[PBE0@PBE] CuPt-ordered AsGa2P(11-20) (R3m), 5.9 Å thick film: calculated band gap = 1.52 eV [measured: bulk AsGa2P (alloy, F-43m): band gap = 2.0 eV (300 K)]
[PET-OMAD-S (machine-learned potential)] Cd2Zn2TeSe3 (R3m): volume = 26.6 Å³ per atom
[PBEsol] Mg2Be4P3N (Cm): mean electron effective mass = 0.53 electron masses
[PBEsol] rhombohedral As5GaIn4 (R3m), neutral vacant In site (Va_In) (site 2 of 4), relative to the pure elements, supercell of 30 atoms (remark: doubtful): formation energy = 3.03 eV
[r²SCAN] Mg5In (P-62m) (remark: doubtful): density of states within about 0.2 eV of the Fermi level = 0.415 states/eV per atom
[PBE] cementite (CFe3) (Pnma), (100) face, 5.0 Å thick film: work function = 3.92 eV
[PBE+D4] rhombohedral Sb2Te3 (R-3m), two-dimensional (2D) nanosheet, 1-layer-thick film: electron affinity = 4.15 eV
[PBE] GaSe, Bi replacing Se (Bi_Se) in a sheet, 1 in every 18 substituted: lattice constant a = 3.821 Å, height between the outermost atoms = 5.413 Å, mean distance from the doped site to its 3 nearest neighbours = 2.787 Å, change in area per atom = 0.219 %
[MACE-MPA-0+D3(BJ) (machine-learned potential)] ZnZrO3 (R3c) (remark: without LO-TO splitting): highest zone-center phonon frequency = 714 cm⁻¹
[PBE0@PBE] HfZr3O8 (Amm2), N substituting for O (site 1 of 6), 6.25% N: calculated widest gap near the Fermi level = 3.204 eV, calculated gap between filled and empty levels = 2.318 eV, net spin moment of the cell = 1 μB, largest spin moment on one atom = 0.227 μB
[PBE+D3(BJ)] cubic AsB(110), 15.3 Å thick film: ionization potential = 5.07 eV
[LDA] monoclinic AlN4Sc3 (C2/m), neutral vacant Sc site (Va_Sc) (site 2 of 2), relative to the pure elements, supercell of 32 atoms (remark: doubtful: it includes the strain energy of another functional's geometry): formation energy = 9.60 eV
[PBE+D4] rhombohedral CaCdF4(11-20) (R-3m), 7.6 Å thick film: ionization potential = 7.03 eV
[r²SCAN] monoclinic Al6HfNb (C2/m), Sn replacing Al (Sn_Al) (next to 8 Al, 3 Hf and 1 Nb), 1 in every 18 substituted (remark: doubtful: it includes the strain energy of another functional's geometry): substitution energy = 0.56 eV
[PBEsol] MgHg2 (I4/mmm), (100) surface, 9.8 Å film: work function = 4.03 eV
[rev-vdW-DF2] monoclinic Br5ClHfZr (Cm): mean distance from Cl to its 2 nearest neighbours = 2.543 Å, mean distance from Br to its 2 nearest neighbours = 2.684 Å
[PET-OMat-S (machine-learned potential)] rutile-type IrO2(100), 4.5 Å thick film: surface energy = 1.81 J/m²
[LDA] hexagonal CuTi (P-6m2) (remark: doubtful: it includes the strain energy of another functional's geometry): formation energy = 0.10 eV per atom [measured: CuTi (P4/nmm): formation enthalpy = -22.2 kJ/mol (powder, calorimetry)]
[PBE] Al2PSb (P-4m2), neutral P vacancy, 32-atom cell (remark: doubtful): net spin moment of the cell = 0.243 μB, largest spin moment on one atom = 0.008 μB
[LDA] monoclinic Al3Se5TeTl3 (Cm), Ti replacing Al (Ti_Al) (site 3 of 3), 1 in every 9 substituted (remark: doubtful: it includes the strain energy of another functional's geometry): substitution energy = 0.93 eV
[r2SCAN+D3(BJ)] Nb2CS2 (R-3m), sheet, 1 layer: mean distance to the nearest neighbour = 2.336 Å, height between the outermost atoms = 5.622 Å, lattice constant a = 3.273 Å
[PBEsol] monoclinic Al3As2In3P3Sb (Cm): formation energy = -0.28 eV per atom
[LDA] TiMoN2 (P63/mmc), neutral Ti-on-Mo antisite, 32-atom cell, from the pure elements (remark: doubtful: it includes the strain energy of another functional's geometry): formation energy = -1.98 eV
[LDA] rhombohedral As3P (R-3m): energy of mixing from As and P in the R-3m structure = 32.44 meV/atom, shear modulus (Hill average) = 45.46 GPa, Young's modulus (Hill average) = 109.9 GPa, elastic constant C11 = 156.2 GPa, elastic constant C12 = 44.54 GPa, elastic constant C13 = 35.40 GPa